First-principles data

Within r2SCAN with HSE06 band edges, a Fe_Sc center in BiScO3 (bismuth scandate) (R3c, rhombohedral) (growth conditions giving the lowest defect formation energy) (remark: further charges may be stable) is found to have an E_form (EF at midgap) of 0.16 eV.
Within r2SCAN with spin–orbit coupling, KFeCr2O7(O2) (P21/m, monoclinic) is found to have a Fe orbital moment for magnetization along [201] of 0.022 μ_B and a Fe orbital moment for magnetization along [3 0 −4] of 0.015 μ_B.
In0.3125Al0.6875N/Al0.625Ga0.375N on GaN(0001) was studied in HSE06 with spin–orbit coupling (remark: this method failed a lab check: barrier for holes), where its valence band lineup (first layer measured from the second layer) equals 0.136 eV.
ScNiSi3 (Cmmm) was studied in r2SCAN with spin–orbit coupling (remark: The undoped crystal's own electrons and holes change the coefficient by 10 μV/K or more up to 10²¹ per cm³ at 300 K, up to 10²¹ at 600 K and up to 10²¹ at 900 K, and the second set's often at heavier doping and lower temperature too. Those values hang on the overlap, and on giving electrons and holes the same relaxation time), where its Seebeck tensor component Saa at 300 K without doping equals 4 μV K⁻¹, its Seebeck tensor component Saa at 600 K without doping equals 9 μV K⁻¹, its Seebeck tensor component Saa at 900 K without doping equals 13 μV K⁻¹, its undoped b-axis Seebeck coefficient at 300 K equals -5 μV K⁻¹, its undoped b-axis Seebeck coefficient at 600 K equals -4 μV K⁻¹ and its undoped b-axis Seebeck coefficient at 900 K equals -1 μV K⁻¹.
Ni14RhPt (Amm2, orthorhombic) was studied in r2SCAN, where its EFG asymmetry parameter η at the Rh site equals 0.56, its main component Vzz of the EFG tensor at Pt equals -2.94 ×10²¹ V/m² and its EFG asymmetry parameter η at the Pt site equals 0.67.
Ag2MoO4 (Fd-3m) was studied in GW (G0W0@r2SCAN), where its theoretical bandgap energy equals 3.9 eV. When Ag2MoO4 (Fd-3m) is measured, the optical gap is 3.38 eV (the highest of five samples, the lowest being 3.30 eV, at an unstated temperature, by diffuse reflectance, on a powder).
Within r2SCAN, the Fe 2p level in Cu4FeGe2S7 (C2, monoclinic) (reference: LaFePO, in space group 129) is found to have a binding energy EB (E_VBM = 0) of 707.22 eV, a chemical shift of the core level of 0.42 eV and a screening contribution to the core-level shift of 0.05 eV.
La2Au2In (P4/mbm, tetragonal) was studied in r2SCAN, where its unsigned quadrupole coupling constant (QCC) of Au equals 352 MHz and its frequency of the uppermost Au NQR line equals 176 MHz.
Within r2SCAN, LaMg5Ir2 (Immm, orthorhombic) is found to have an EFG asymmetry parameter η at the La site of 0.30, a main component Vzz of the EFG tensor at Ir of -11.0 ×10²¹ V/m² and an EFG asymmetry parameter η at the Ir site of 0.03.
Fe4Te3Se (Cmm2, orthorhombic) was studied in HSE06, where its theoretical bandgap energy equals 1.4 eV.
Cu2SnTe2 (C2/c) was studied in r2SCAN+rVV10 shifted to the HSE06 gap, where its α at 589 nm (direct transitions only) equals 47 per μm.
Within r2SCAN, Y5Ni2Pt (I4/mcm, tetragonal) is found to have a main component Vzz of the EFG tensor at Pt of -13.8 ×10²¹ V/m² and an EFG asymmetry parameter η at the Pt site of 0.00.
Fe4(PO4)3(OH)3 (C2/c, monoclinic) was studied in r2SCAN with spin–orbit coupling, where its magnetocrystalline anisotropy energy per unit volume equals 0.011 MJ/m³ and its magnetocrystalline anisotropy energy equals 0.0044 meV per magnetic atom.
Sc3IrGa2 (P4/mmm, tetragonal) was studied in r2SCAN, where its main component Vzz of the EFG tensor at Ir equals -5.08 ×10²¹ V/m², its EFG asymmetry parameter η at the Ir site equals 0.00, its unsigned quadrupole coupling constant (QCC) of Ir equals 100 MHz and its frequency of the uppermost Ir NQR line equals 50.1 MHz.
Electrons as charge carriers in HfP2 (hafnium diphosphide) (Pnma, orthorhombic) was studied in r2SCAN with spin–orbit coupling (remark: The undoped crystal's own electrons and holes change the coefficient by 10 μV/K or more up to 10²¹ per cm³ at 300 K, up to 10²¹ at 600 K and up to 10²¹ at 900 K, and the second set's often at heavier doping and lower temperature too. Those values, of which some even have their sign reversed, hang on the overlap, and on giving electrons and holes the same relaxation time. r2SCAN can close a real gap. HSE06 gives these bands no gap), where its S (600 K, doping 1e+20 cm⁻³) equals -3 μV K⁻¹.
Hole transport in In2TeSe (P-6m2, hexagonal) was studied in HSE06 with spin–orbit coupling, where its (PF/τ)_max (900 K) equals 15 ×10¹⁰ W/(m K² s).
Within r2SCAN+rVV10, Ba2InAlSe5 (Cmc21, orthorhombic) is found to have a √⟨u_a²⟩ of Al at 298 K of 0.102 Å, a root mean square displacement (RMSD) of Al along the crystallographic b axis at 298 K of 0.117 Å, an rms displacement of Al along c at 298 K of 0.110 Å, a √⟨u_a²⟩ of Se at 298 K of 0.107 Å, a root mean square displacement (RMSD) of Se along the crystallographic b axis at 298 K of 0.131 Å and an rms displacement of Se along c at 298 K of 0.111 Å.
Cu2BeSiTe4 (I-42m, tetragonal) was studied in GW (G0W0@r2SCAN), where its theoretical minimum direct energy gap equals 1.18 eV, its theoretical band gap in the presence of spin-orbit coupling equals 0.80 eV and its theoretical lowest direct bandgap including spin-orbit interaction equals 1.00 eV.
Nb6FeSn (Pm-3, cubic) was studied in r2SCAN with spin–orbit coupling, where its Nb orbital magnetic moment (spin quantization axis along b) equals -0.006 μ_B, its Fe orbital magnetic moment (spin quantization axis along b) equals 0.059 μ_B and its orbital contribution to the Fe magnetic moment with spins oriented along the c axis equals 0.057 μ_B.
Within r2SCAN, Ca2LaAu (Pnma) is found to have a main component Vzz of the EFG tensor at Au of 21.7 ×10²¹ V/m², an EFG asymmetry parameter η at the Au site of 0.89, an unsigned quadrupole coupling constant (QCC) of Au of 287 MHz and a frequency of the uppermost Au NQR line of 162 MHz.
Within r2SCAN, Pd3Au3In (R-3m, rhombohedral) is found to have an unsigned quadrupole coupling constant (QCC) of Au of 231 MHz and a frequency of the uppermost Au NQR line of 116 MHz.
FeCuZn4 (Cmmm) was studied in r2SCAN with spin–orbit coupling, where its local orbital moment on Fe for spin quantisation along the a axis equals 0.055 μ_B and its orbital contribution to the Fe magnetic moment with spins oriented along the c axis equals 0.052 μ_B.
Within HSE06, Rb6AgCl8 (R-3, rhombohedral) is found to have a theoretical bandgap energy of 0.9 eV.
Within r2SCAN, Ag3Au2Zn (Cmmm, orthorhombic) is found to have a main component Vzz of the EFG tensor at Au of -3.26 ×10²¹ V/m², an EFG asymmetry parameter η at the Au site of 0.56, an unsigned quadrupole coupling constant (QCC) of Au of 43.1 MHz and a frequency of the uppermost Au NQR line of 22.6 MHz.